| crystal | symmetry | case | theory | remark | result | experiment |
|---|---|---|---|---|---|---|
| F$_{6}$NaSb | Fm$\bar{3}$m, cubic | - | PBE0@PBE | - | theoretical band gap 8.3 eV | - |
| beta-Ge3N4 | P63/m | +1% biaxial strain in the (0001) plane | PW91 | doubtful | hole mass (harmonic mean over directions) 4.059 m_e | - |
| Sb$_{2}$SeTe$_{2}$ | C2/m, monoclinic | (001)-plane biaxial strain: +1% | HSE03 | - | theoretical smallest direct gap 0.226 eV | unstrained Sb2SeTe2 (alloy, R-3m): band gap = 0.38 eV (4.2 K, infrared transmission) |
| C$_{3}$Si$_{5}$ | Cm, monoclinic | (001)-plane biaxial strain: -1.6% | PBEsol | - | density of states within about 0.2 eV of the Fermi level 0.121 states/eV per atom; energy relative to the unstrained cell 5.893 meV/atom; mean in-plane stress, positive in tension -4.527 GPa | - |
| AlAs$_{4}$BGa$_{2}$ | Pm, monoclinic | - | mBJ | - | theoretical band gap 0.9 eV | - |
| ordered ReS₀.₅Se₁.₅ | P6̄m2 | lattice parameters set to W₂SSe₃ values | PBE | - | theoretical band gap 0.0 eV | - |
| AlGaNP | R3m, rhombohedral | pressure: 2.5 GPa | PBE0 | - | theoretical band gap 0.9 eV | - |
| GeSb$_{2}$Se$_{4}$ | I$\bar{4}$m2, tetragonal | - | PET-MAD-S 1.6 (machine-learned potential) | - | volume 26 Å³/atom | - |
| zinc blende GaN | F$\bar{4}$3m, cubic | at the lattice parameters of AlN | PBE | - | theoretical band gap 2.2 eV | unstrained GaN (zincblende, F-43m): band gap = 3.27 eV (direct) |
| BInSb$_{2}$ | R3m, rhombohedral | - | rSCAN | - | density of states within about 0.2 eV of the Fermi level 0.184 states/eV per atom; mean Fermi velocity 4.513 10⁵ m/s | - |
| Ba$_{2}$NbO$_{6}$Y | Fm$\bar{3}$m, cubic | (111)-plane biaxial strain: +2% | LAK | doubtful: the result may have an error that comes from the set-up or the analysis | hole mass (harmonic mean over directions) 1.570 m_e | - |
| ordered Sc$_{0.5}$In$_{0.5}$N | P4/mmm, tetragonal | - | HSE06 | - | theoretical band gap 1.7 eV | - |